Within DFT (LDA), ScGa2AlO6 (R3, rhombohedral) (+1.5% biaxial strain parallel to (0001)) is found to have a computed E_g (direct) of 3.362 eV.
Mg2SSe (P-4m2) (+2% biaxial strain in the (001) plane, other dimensions held) was studied in DFT (LDA), where its computed E_g (direct) equals 2.490 eV.
ordered Hf0.5Zr0.25Ti0.25O2 (C222, orthorhombic) was studied in DFT-PBE, where its computed E_g (direct) equals 3.033 eV.
Within PBE0@PBE, Mg4SnSiO8 (F-43m) (+3% biaxial strain in the (001) plane) is found to have a computed E_g (direct) of 5.233 eV.
Within PBE0, zinc-blende CdS (F-43m, cubic) is found to have a computed E_g (direct) of 2.615 eV. As measured, CdS (F-43m) has a band gap of 2.42 eV (sphalerite, 298 K).
Sn2Si5Ge7 (Imm2, orthorhombic) (ordered, space group Imm2, 43% unlike pairs) was studied in DFT-r2SCAN, where its computed E_g (direct) equals 0.457 eV.
Within DFT-PBE, Ba2TiSnO6 (Pmm2, orthorhombic) (-1.2% biaxial strain parallel to (100)) is found to have a computed E_g (direct) of 2.312 eV.
GaAl2P2As (P3m1) was studied in DFT-PBE, where its computed E_g (direct) equals 1.488 eV.
Within LDA (VWN), ordered Hf0.5Zr0.5O2 (P-4m2, tetragonal) (+4.5% [001]/[110] shear strain) is found to have a computed E_g (direct) of 4.278 eV.
Within r2SCAN+D3(BJ), RuO4 (C2/c, monoclinic) (under uniaxial strain of +1.6% in the [001] direction) is found to have a computed E_g (direct) of 2.678 eV.
KO3Cl phase II (R3m) (on the lattice of KO3Br) was studied in DFT (LDA), where its computed E_g (direct) equals 5.093 eV. When unstrained KO3Cl (P21/m) is measured, the band gap is 8.0 eV (reflection and photoemission yield spectra).
Within HSE06@PBE, ordered ZnS0.5Se0.5 (P3m1, trigonal) is found to have a computed E_g (direct) of 2.420 eV.
Within DFT-PBE, Zn3S2Te (I-4m2) is found to have a computed E_g (direct) of 1.068 eV.
ZrO2 (P42/nmc, tetragonal) was studied in DFT-r2SCAN, where its computed E_g (direct) equals 4.720 eV. As measured, ZrO2 (tetragonal, P42/nmc) has a smallest direct gap of 5.87 eV (film, nanostructure, 5 nm layers in Al2O3 nanolaminate, Al2O3 absorption subtracted, optical transmission and reflection).
Within PBE+U, tetragonal CaTiO3 (uniaxial [100] strain of +2.25%, laterally clamped) is found to have a computed E_g (direct) of 2.771 eV. As measured, unstrained CaTiO3 (orthorhombic perovskite, Pnma) has a smallest direct gap of 3.5 eV (Gamma-Gamma, approximate).
ordered PbZr0.5Hf0.5O3 (Pmm2, orthorhombic) was studied in mBJ, where its computed E_g (direct) equals 3.727 eV.
Within LDA (VWN), ordered PbS0.5Se0.5 (R-3m, rhombohedral) is found to have a computed E_g (direct) of 0.272 eV. Experimentally, PbS0.5Se0.5 (alloy, Fm-3m) has a band gap of 0.33 eV (300 K).
Within DFT (LDA), BaBrI (P3m1, trigonal) is found to have a computed E_g (direct) of 3.726 eV. As measured, BaBrI (Pnma) has an optical gap of 5.35 eV (exciton peak in VUV luminescence excitation spectrum).
ilmenite-type ZnSiO3 (R-3, rhombohedral) (under uniaxial strain of -0.75% in the [1-100] direction) was studied in vdW-DF, where its computed E_g (direct) equals 4.128 eV.
Within HSE06@PBE, RbBe2BO3F2 (R32, rhombohedral) (uniaxial [0001] strain of -3%, laterally clamped) is found to have a computed E_g (direct) of 8.116 eV. When unstrained RbBe2BO3F2 (R32) is measured, the optical gap is 8.18 eV (UV absorption edge).
ordered Ge0.1Si0.9 (Cm, monoclinic) (under uniaxial strain of +1% in the [010] direction) was studied in GFN1-xTB (tight binding), where its computed E_g (direct) equals 0.779 eV.
Cu2InScO4 (C2/m, monoclinic) (in the Cu2InAlO4 lattice) was studied in DFT-PBE, where its computed E_g (direct) equals 1.314 eV.
Cd7MgSe8 (P3m1) was studied in HSE06@PBE, where its computed E_g (direct) equals 1.515 eV.
Within HSE06@PBE, ordered W0.25Mo0.75Te2 (Pmm2, orthorhombic) (under uniaxial strain of -1% in the [100] direction) is found to have a computed E_g (direct) of 1.255 eV.